Simulation summary

gadolinium zirconate pyrochlore(111) slab; DFT (r2SCAN); surface energy: 1.01 J/m²
Sn12Ge11SeO48 (P2/m, No. 10); B3LYP; theoretical band gap with spin-orbit coupling: 2.52 eV; density: 6.43 g/cm³; energy above competing phases: 111 meV/atom
Cd4SeS3 (Pmn2_1, No. 31); r²SCAN+rVV10; density: 5.02 g/cm³; energy above competing phases: 2 meV/atom; cohesive energy: 2.93 eV/atom
InAlN2 (Pna21); DFT (r2SCAN); electronic permittivity by r2SCAN: 5.49
Ti2VN3 (Pnma, No. 62); DFT (r2SCAN); shear modulus: 198 GPa; Young's modulus: 482 GPa
Ru2IrPt2Au2 (I4/mmm), (001) surface; DFT (r2SCAN); adsorption energy of F by r2SCAN: 1.02 eV
Ag16CdIn15Se16S15At (P1, No. 1); HSEsol; theoretical band gap: 1.12 eV
HfAl4C4 (R-3m, No. 166); DFT (r2SCAN); bulk modulus: 188 GPa
palladium ditelluride (PdTe2) (P-3m1, No. 164); DFT (r2SCAN); bulk modulus: 53 GPa [lab value: bulk modulus = 62.9 GPa (trigonal layered CdI2-type, powder, 300 K, high-pressure XRD)]
monoclinic HfO2 (P21/c), (11-1) surface; r²SCAN+rVV10; surface energy: 1.49 J/m²
HfFeCo (Imma, No. 74), H_i; DFT (r2SCAN); binding energy of one added H atom: -0.09 eV; volume that one added H atom takes up: 2.9 Å³; change of the cell's net moment with one H atom added: 0.00 μB; net moment lost on adding one H atom: 0.00 μB
LiP3 (Pmn2_1, No. 31); r²SCAN+rVV10; shear modulus: 13 GPa; Young's modulus: 35 GPa
Ba2NdBiO6 (P21/c); DFT (r2SCAN); volume: 16.7 Å³ per atom
RbAl9Ti2O18 (P-3m1, No. 164); DFT (r2SCAN); shear modulus: 32 GPa; Young's modulus: 79 GPa
indium titanate (In2TiO5) (Pnma, No. 62); the study of doping limits (r²SCAN, against HSE06's band edges); p-type doping limit above the valence-band top: 1.66 eV; n-type doping limit below the conduction-band bottom: -0.68 eV
BaTa24Re10Ge4 (P4/mmm, No. 123); r²SCAN+rVV10; bulk modulus: 177 GPa
In3GaN4 (P6_3mc, No. 186); HSE06+D3; theoretical band gap: 1.25 eV
Ag6NbP5N12 (Pc, No. 7); r²SCANh; density: 6.34 g/cm³
Pb2NiF6 (P-3m1, No. 164); r²SCAN+U+rVV10; largest atomic moment: 1.73 μB; magnetisation: 0.00 T; lead of parallel spins over the best other order: -1 meV per magnetic atom
NiPt2Cu (P4/mmm, No. 123); DFT (r2SCAN); net magnetic moment: 0.34 μB per atom
Pb2AcBr2F5(113) slab (P4/nmm, No. 129); r²SCAN+rVV10; surface energy: 0.53 J/m²
yttrium oxytelluride (Y2O2Te) (I4/mmm, No. 139); r²SCAN+rVV10; net magnetic moment: 0.00 μB per atom
CaSnAs2 (R-3m), (10-17) surface; r²SCAN+rVV10; surface energy: 0.51 J/m²
Ag2CoGeO4 (Pc, No. 7); r²SCAN+U; shear modulus: 12 GPa; Young's modulus: 36 GPa